First-principles data

compound, symmetry, case, functional, remark, result, lab value
CaMgCuS3, P-62m, -, WC, doubtful: it includes the strain energy of another functional's geometry, E − E(P6̄ ordering) 6.138 meV/atom, -
calcite-type cadmium carbonate, -, (0001) plane strained biaxially by +1.5%, PBEsol, -, total (electronic + ionic) dielectric constant 10.2, -
CSTa₂, #166, -, PBEsol, -, lowest zone-center optical phonon frequency (negative if imaginary) 155.7 cm-1, -
ZrGeO4, Cmmm, -, PBE, -, hole conductivity effective mass (directional harmonic mean) 1.759 m₀, -
rhombohedral molybdenum disulphide, -, sheared by +2.25% between the [0001] and [112̄0] axes, PBE+D3(BJ), doubtful: the result may have an error that comes from the set-up or the analysis, CBM effective mass 0.62 m₀, "MoS2 (P63/mmc): electron mass = 0.85 m_e (approximate, electron-doped surface layer, density of order 1e13 cm-2, ARPES)"
W2S3Se, Pmm2, +2% uniaxial strain along [001], GFN1-xTB (tight binding), -, lowest zone-center optical phonon frequency (negative if imaginary) 22.43 cm-1, -
Ba₂O₆TiZr, #25, at p = 3 GPa, PET-OMAD-S (machine-learned potential), -, cell volume per atom 13.5 A^3/atom, -
Mg5Zn, P2/m, -, PBEsol, doubtful, density of electronic states g(E) within roughly 0.4 eV on either side of the Fermi level 0.348 states/eV per atom, -
HfO₆Sr₂Zr, #87, -, PW91, -, calculated smallest valence-to-conduction band gap at the same k-point 3.935 eV, -
Ba2ZrPbO6, Fm-3m, -, MACE-MPA-0 (machine-learned potential), without LO-TO splitting, ω_max(Γ) 712 cm-1, -
cadmium chromium sulfide thiospinel, -, (001) plane strained biaxially by +1%, PBE+U, -, largest local spin magnetic moment μ_spin 3.002 Bohr magnetons, "unstrained CdCr2S4 (normal cubic spinel, Fd-3m): ordered moment = 3 μB (single crystal, for Cr, 2 K, SQUID magnetometry)"
AsB₂Ga₂N₃, #25, at p = 2 GPa, LDA, -, CBM effective mass 0.17 m₀, -
N₃Nb₂Ti, #123, sheared by +3.38% between the [110] and [001] axes, r2SCAN, -, density of electronic states g(E) within roughly 0.4 eV on either side of the Fermi level 0.483 states/eV per atom; strain energy per atom 3.546 meV/atom; τ 3.180 GPa, -
Co₅Pd₃, #12, "uniaxial strain ∥ [010]: -4.5%, transverse dimensions constant", PET-OMat-S (machine-learned potential), -, strain energy per atom 28.17 meV/atom; tension-positive uniaxial stress -16.91 GPa, -
AgIn2Sn2, I4/mmm, -1% uniaxial strain along [110], LDA, -, cell volume per atom 23.4 A^3/atom, -
ordered SnS₁.₂₅Se₀.₇₅, #6, "ordering with Pm symmetry, 50% of pairs unlike", PBE+D3(BJ), -, calculated smallest valence-to-conduction band gap at the same k-point 0.759 eV, "SnS1.25Se0.75 (alloy, P-3m1): optical gap = 1.71 eV (300 K, piezoreflectance)"
ordered Sn₀.₁₂₅Ge₀.₁₂₅Si₀.₇₅, #160, (0001) plane strained biaxially by +3.6%, SevenNet-0 (machine-learned potential), -, cell volume per atom 23.2 A^3/atom, -
ordered Hf₀.₄Zr₀.₆O₂, #139, -, r2SCAN, doubtful, hole conductivity effective mass (directional harmonic mean) 0.730 m₀, -
RbOs2S6, Fd-3m, -, PBEsol, -, density 5.171 g/cc; nearest-neighbor distance averaged over all atoms 2.449 Å; unit cell dimension a 11.91 Å; average of the 2 shortest interatomic distances from the S site 2.318 Å, -
MgSnN₂ (magnesium tin nitride), #160, (112̄0) plane strained biaxially by +3%, PET-MAD-S 1.6 (machine-learned potential), -, cell volume per atom 14.7 A^3/atom, -
CdPbTe₂, #156, at p = 1 GPa, mBJ, -, hole conductivity effective mass (directional harmonic mean) 0.458 m₀, -
alpha-cristobalite SiO2, P41212, -, HSE06@PBE, -, calculated E_g 7.41 eV, SiO2 (phase not stated): band gap = 9.0 eV (indirect)
InTe, Fm-3m, -, PBE, -, cell volume per atom 30.7 A^3/atom, volume = 29.22 Å³/atom (diffraction)
Fe₆Ge₆Sc, #191, ↑↓↑↓ spin stacking of (0001) planes, r2SCAN, -, net magnetic moment μ 0.00 μ_B/atom, -
C₃MoTa₂, #139, -, PET-OMat-S (machine-learned potential), -, arithmetic mean of the Voigt and Reuss shear moduli 183.4 GPa; polycrystalline Young's modulus (Hill) 458.8 GPa; C11 575.4 GPa; C12 233.2 GPa; C13 138.3 GPa; C33 590.9 GPa, -
AlC₂Cr₄Sn, #187, (0001) plane strained biaxially by -1.2%, revTPSS, -, net magnetic moment μ 0.39 μ_B/atom, -
altaite (lead telluride), -, -, LDA, -, calculated E_g 0.56 eV, "band gap = 0.19 eV (rock salt, 4 K, earlier experiment)"
Co₃Pd, #164, uniaxially strained by +3% along [0001], PBEsol, -, density of electronic states g(E) within roughly 0.4 eV on either side of the Fermi level 1.055 states/eV per atom; spin polarization near the Fermi level -60.17 %; largest local spin magnetic moment μ_spin 1.921 Bohr magnetons; strain energy per atom 10.24 meV/atom; tension-positive uniaxial stress 9.172 GPa, -
Cs2AgBiBr6, Fm-3m, -1.5% uniaxial strain along [111], PBEsol, -, total (electronic + ionic) dielectric constant 15.0, -
CsSnCl2Br, P4/mmm, +2% biaxial strain in the (001) plane, r2SCAN, -, calculated E_g 1.00 eV, "unstrained CsSnCl2Br (alloy, Pm-3m): band gap = 2.42 eV (diffuse reflectance)"
ordered Ge₀.₇₅Si₀.₂₅, #156, (0001) plane strained biaxially by -1.5%, Tersoff (force field), -, cell volume per atom 21.4 A^3/atom, -
AlGa₂In₃Sb₆, #5, -, PET-OMat-S (machine-learned potential), -, E_f -0.11 eV per atom, -